DFT results

Within r2SCAN, SnMgCaO4 [Imma, #74] is found to have an electric field gradient Vzz at Ca of 0.29 ×10²¹ V/m², a (Vxx − Vyy)/Vzz at the Ca site of 0.46, an absolute value of the nuclear quadrupole coupling constant of calcium of 0.284 MHz, a highest zero-field quadrupole resonance frequency of the Ca nuclei of 0.059 MHz, an electric field gradient Vzz at Mg of -1.32 ×10²¹ V/m² and a (Vxx − Vyy)/Vzz at the Mg site of 0.95.

In [P4132, #213] was studied in r2SCAN, where its unscreened intraband plasma energy equals 5.58 eV, its first (lowest) plasmon energy equals 10.97 eV, its −Re(ε)/Im(ε) at a wavelength of 633 nm equals 2.4, its solar absorptivity of the opaque material equals 10 %, its visible light transmittance of a 10 nm film equals 14 % and its average imaginary part of the interband relative permittivity (800–2500 nm) equals 105. In experiments on In (I4/mmm), the plasma energy is 10.9 eV (unrestricted Drude plus two-Lorentz fit).

Within r2SCAN, NiFe2Mo [P4/mmm, #123] is found to have an electric field gradient Vzz at Mo of 0.26 ×10²¹ V/m², a (Vxx − Vyy)/Vzz at the Mo site of 0.00, an absolute value of the nuclear quadrupole coupling constant of molybdenum of 0.140 MHz, a highest zero-field quadrupole resonance frequency of the Mo nuclei of 0.042 MHz, an electric field gradient Vzz at Fe of -1.03 ×10²¹ V/m² and a (Vxx − Vyy)/Vzz at the Fe site of 0.77.

La6GeAs5 [C2/m] was studied in r2SCAN+rVV10, where its average Bader charge of La equals 1.63 e, its average Bader charge of Ge equals -1.56 e and its average Bader charge of As equals -1.65 e.

Within r2SCAN, GaCuY2 [Fm-3m, #225] is found to have a reflectance dip wavelength of 530 nm and a reflectance at the dip minimum of 45 %.

PdRuTe4 [P21/c] was studied in r2SCAN, where its volume-normalised absorption cross-section of a small spherical particle in water over 400–700 nm equals 12 μm²/μm³ and its volume-normalised absorption cross-section of a small spherical particle in water over 700–1350 nm equals 4.6 μm²/μm³.

TiY3K3Se8 [R-3m, #166] was studied in r2SCAN+rVV10 shifted to the HSE06 gap, where its static index of refraction (electronic only) equals 2.43, its high-frequency relative permittivity equals 5.90, its refractive index at 589 nm equals 2.77, its static electronic birefringence equals 0.252, its birefringence value (Δn) at λ = 589 nm equals 0.371 and its photon energy at which the direct absorption coefficient reaches 1 μm⁻¹ equals 1.85 eV.

Within r2SCAN, In2RuY6 [Pmm2, #25] is found to have a density of 5.72 g/cm3.

La4GePSe2 [P2/m, #10] was studied in r2SCAN+rVV10, where its shear modulus equals 41.5 GPa, its E-modulus equals 104 GPa, its Poisson's ratio equals 0.25, its density equals 5.89 g/cm3, its B equals 70.6 GPa and its A^U equals 1.1.

Within r2SCAN+rVV10, KSb2Se4 [P-1, #2] is found to have a smallest selenium–selenium separation d_min of 2.40 Å, a first-neighbor distance r(Sb–Se) of 2.57 Å and a first-neighbor distance r(K–Se) of 3.30 Å.

Within r2SCAN+U+rVV10, MnPbCl4 [I41/amd, #141] is found to have a first-neighbor distance r(Mn–Cl) of 2.35 Å and a first-neighbor distance r(Pb–Cl) of 2.92 Å.

Mn2CrSi6 [C222, #21] was studied in r2SCAN, where its 3d-projected electron count per Cr site in the occupied bands equals 5.6, its normalized first moment of the occupied Cr 3d projected density of states about the VBM equals -2.59 eV, its 3d-projected electron count per Mn site in the occupied bands equals 6.1, its normalized first moment of the occupied Mn 3d projected density of states about the VBM equals -2.66 eV, its 3p-projected electron count per Si site in the occupied bands equals 2.8 and its normalized first moment of the occupied Si 3p projected density of states about the VBM equals -5.91 eV.

PbBaO3 [Imma, #74] was studied in r2SCAN, where its 2p-projected electron count per O site in the occupied bands equals 5.1 and its normalized first moment of the occupied O 2p projected density of states about the VBM equals -1.41 eV.

Within r2SCAN+rVV10, HfCaCl6 [P-31c, #163] is found to have a slope of Eg versus pressure of -165 meV/GPa, a calculated ∂Eg/∂(ln V) of 2.21 eV, a calculated logarithmic volume derivative of the minimum direct bandgap of 1.52 eV and a B of 13.4 GPa.

Within r2SCAN+rVV10, TlPb2LaSe4 [P2/m] is found to have a mh* (∥ b) of 0.17 mₑ, a hole effective mass at 2° from [101] of 0.27 mₑ and a [10−1] hole mass of 0.51 mₑ.

Within r2SCAN, LaPd6Si6 [Ibam] is found to have a density of states at the Fermi level of 0.25 per eV per atom.

Zn2CaSrAs3 [C2/m, #12] was studied in r2SCAN shifted to the HSE06 gap, where its calculated absorption onset relative to the band gap equals 0.50 eV, its photon energy at which the direct absorption coefficient reaches 10 μm⁻¹ equals 1.86 eV, its direct-transition absorption coefficient α(589 nm) equals 15 per μm and its ideal solar cell efficiency for a 0.5 μm thick absorber with direct absorption only equals 20.1 %.

Within r2SCAN, Zn2PdLa3 [P4/mmm, #123] is found to have a L* of 80, a CIELAB a* (+ red, − green) of -3, a CIELAB b* of 1 and a CIE 1976 a,b chroma of 3.

Within r2SCAN, CoBe2 [Cmcm] is found to have an average Bader volume of Co of 20.4 Å³ and an average Bader volume of Be of 2.2 Å³.

Al9Ga2Zn [P4/mmm, #123] was studied in r2SCAN, where its 3d-projected electron count per Zn site in the occupied bands equals 9.9, its band center ε_3d − EF of occupied Zn states equals -7.98 eV, its 4s-projected electron count per Ga site in the occupied bands equals 1.1, its band center ε_4s − EF of occupied Ga states equals -5.96 eV, its 4p-projected electron count per Ga site in the occupied bands equals 2.2 and its band center ε_4p − EF of occupied Ga states equals -4.42 eV.

Within r2SCAN, PuZn3Cs2F12 [R-3m, #166] is found to have a first-neighbor distance r(Zn–F) of 1.97 Å, a first-neighbor distance r(Pu–F) of 2.19 Å and a first-neighbor distance r(Cs–F) of 3.11 Å.

Within r2SCAN, the 119Sn Mössbauer spectrum of Ag2CuSn [F-43m] is found to have a Sn Mössbauer isomer shift with respect to CaSnO3 or SnO2 of 1.97 mm/s and a tin quadrupole splitting Δ of 0.00 mm/s.

Al2BaTe4 [I4/m, #87] was studied in r2SCAN+rVV10, where its effective mass of electrons in the (001) plane equals 0.86 mₑ and its electron effective mass along c equals 0.38 mₑ.

Sn2AgNiLa [P4/nmm, #129] was studied in r2SCAN, where its 4d-projected electron count per Ag site in the occupied bands equals 9.8, its band center ε_4d − EF of occupied Ag states equals -5.01 eV, its 5s-projected electron count per Sn site in the occupied bands equals 1.4, its band center ε_5s − EF of occupied Sn states equals -7.63 eV, its 5p-projected electron count per Sn site in the occupied bands equals 2.9 and its band center ε_5p − EF of occupied Sn states equals -2.72 eV.